First-principles data

[SevenNet-0 (machine-learned potential)] Pd2Co3Ni2 (space group R3m): elastic constant C44 = 43.48 GPa, Poisson's ratio (Hill average) = 0.376, longitudinal speed of sound in a polycrystal = 5.602 km/s, transverse speed of sound in a polycrystal = 2.497 km/s, elastic Debye temperature = 361.4 K
[LDA] FeCoSi (space group Pnma), +2.4% biaxial strain in the (010) plane: net moment = 0.24 μB per atom
[LDA] Li8In (space group I4/mmm) (remark: doubtful: the k-mesh, or the interpolation on it, may be too coarse): density of states within about 0.2 eV of the Fermi level = 0.409 states/eV per atom
[PBEsol] BaSr3O8 (space group Pmm2), shear strain of +3.38% between the [001] and [100] directions: reflectance at 589 nm = 8.654 %, refractive index at 589 nm = 1.834, extinction coefficient at 589 nm = 0.000, refractive index at 193 nm = 2.178, extinction coefficient at 193 nm = 0.330
[SevenNet-0 (machine-learned potential)] CsGaCl3 (space group Fm-3m): elastic Debye temperature = 191.8 K
[r²SCAN] Ta9Ir (space group C2/m): volume = 17.6 Å³ per atom
[PET-MAD-S 1.6 (machine-learned potential)] Ag2MgSiS2Se2 (space group C2): bulk modulus = 54 GPa
[PET-OMat-S (machine-learned potential)] Bi4SnSe4 (space group C2/m): bulk modulus = 21 GPa
[LDA] C10H10Au2Cl2N2Se2 (space group P-1) (remark: doubtful): mean electron mass = 5.16 electron masses
[r²SCAN] Sc2Cu2Sn (space group P4/mbm): density = 6.227 g/cm³, mean distance to the nearest neighbour = 2.652 Å, lattice constant a = 7.128 Å, lattice constant c = 3.523 Å, mean distance from the Sn site to its 14 nearest neighbours = 3.133 Å
[EAM (force field)] NiCu3Al (space group I4mm) (remark: doubtful: it relaxed to a cell whose proportions differ from the given one's by over 8%): volume = 12.9 Å³ per atom
[PBEsol] Y3MnAl3Si2 (space group P-62m): net moment = 0.21 μB per atom
[vdW-DF2] Se (space group C2/m), at 6 GPa (remark: doubtful): density of states within about 0.2 eV of the Fermi level = 0.593 states/eV per atom
[HSE06] BiNbO4 (space group C2/c), +0.75% biaxial strain parallel to (010): volume = 13.2 Å³ per atom [lab value: unstrained BiNbO4 (P-1): volume 13.55 Å³/atom (diffraction)]
[PET-MAD-S 1.6 (machine-learned potential)] SnHg2STe2 (space group P3m1): elastic constant C44 = 11.71 GPa, Poisson's ratio (Hill average) = 0.365, longitudinal speed of sound in a polycrystal = 2.526 km/s, transverse speed of sound in a polycrystal = 1.166 km/s, elastic Debye temperature = 121.7 K
[WC] Nb4InGaC2 (space group P-6m2): reflectance at 589 nm = 48.97 %, refractive index at 589 nm = 3.912, extinction coefficient at 589 nm = 2.557, refractive index at 193 nm = 1.966, extinction coefficient at 193 nm = 2.804
[rVV10] RuCo3 (space group P-6m2): volume = 11.9 Å³ per atom
[DD-PBE0] Ag2SiSe3 (space group Cc): computed smallest direct gap = 1.051 eV
[MACE-MPA-0 (machine-learned potential)] Au5Cu3 (space group P4/mmm): elastic constant C44 = 44.74 GPa, Poisson's ratio (Hill average) = 0.400, longitudinal speed of sound in a polycrystal = 3.313 km/s, transverse speed of sound in a polycrystal = 1.351 km/s, elastic Debye temperature = 181.1 K
[rVV10] TaWSSe3 (space group P-3m1): elastic constant C33 = 57.81 GPa, elastic constant C44 = 9.46 GPa, Poisson's ratio (Hill average) = 0.274
[SCAN+rVV10] Re3FePdNi3 (space group P4mm) (remark: doubtful: it includes the strain energy of another functional's geometry): energy of formation = 0.06 eV per atom
[PBEsol] Ba2MnZn2As2O2 (space group I4/mmm), (110)-layered antiferromagnetic order: net moment = 0.00 μB per atom
[HISS] Ni11Si5 (space group Pm-3m): computed band gap = 0.00 eV
[PET-OMat-S (machine-learned potential)] KTiCl3 (space group P6_3/mmc): volume = 25.5 Å³ per atom